YAB (YAl3(BO3)4) (R32): calculated and measured properties

Highest zone-center phonon (calculated without LO-TO splitting)
- calculated, r2SCANh: 1367 cm⁻¹
- calculated, r²SCAN: 1351 cm⁻¹
- expt.: 1353 cm⁻¹ (powder, IR absorption in KBr)

Density
- calculated, HSE: 3.747 g/cm³
- calculated, r2SCANh: 3.77 g/cm³
- calculated, r2SCAN+rVV10: 3.76 g/cm³
- calculated, r²SCAN: 3.74 g/cm³
- calculated, GGA-PBE: 3.64 g/cm³
- expt.: 3.72 g/cm³ (huntite type, single crystal)
- expt.: 3.7 g/cm³

C33
- calculated, PBE+D3: 259 GPa
- calculated, HSE06+D3: 283 GPa
- calculated, DFT-LDA: 273 GPa
- calculated, LAK: 280 GPa
- calculated, rev-vdW-DF2: 258 GPa
- calculated, r2SCAN+D4: 278 GPa
- calculated, MS2: 269 GPa
- calculated, HSE: 273 GPa
- calculated, r²SCAN: 275 GPa
- calculated, rVV10: 254 GPa
- calculated, PBE0: 273 GPa
- calculated, vdW-DF-cx: 258 GPa
- calculated, GGA-PBE: 249 GPa
- calculated, BEEF-vdW: 251 GPa
- expt.: 270.9 GPa (295 K, ultrasonic pulse-echo)

Lattice constant c
- calculated, r2SCAN0: 7.184 Å
- calculated, DFT-LDA: 7.115 Å
- calculated, rVV10: 7.31 Å
- calculated, r²SCAN: 7.224 Å
- calculated, GGA-PBEsol: 7.209 Å
- calculated, HSEsol: 7.163 Å
- calculated, revPBE+D3: 7.24 Å
- calculated, HSE: 7.234 Å
- calculated, vdW-DF3-opt2: 7.229 Å
- calculated, PBE+D3: 7.247 Å
- calculated, GGA-PBE: 7.315 Å
- calculated, PBE0: 7.235 Å
- calculated, HSE06+D3: 7.17 Å
- calculated, vdW-DF2: 7.408 Å
- expt.: 7.245 Å (single crystal)
- expt.: 7.243 Å
- expt.: 7.226 Å (huntite)

Static dielectric constant
- calculated, r2SCANh: 10
- calculated, r²SCAN: 10.19
- expt.: 11.7 (in the basal plane, 295 K, parallel-plate capacitor)
- expt.: 11.1 (along c, 295 K, parallel-plate capacitor)

Lattice thermal conductivity at 300 K
- calculated, Boltzmann equation in PET-MAD, on a structure that the potential relaxed and DFT didn't, by the Boltzmann equation in a learned potential: 8.79 W/(m K)
- calculated, r²SCAN: 10 W/(m K)
- calculated, Boltzmann equation in PBEsol: 9 W/(m K)
- expt.: 11.591 W/(m K) (thermal conductivity, single crystal, along c)
- expt.: 11.891 W/(m K) (thermal conductivity, single crystal, along a)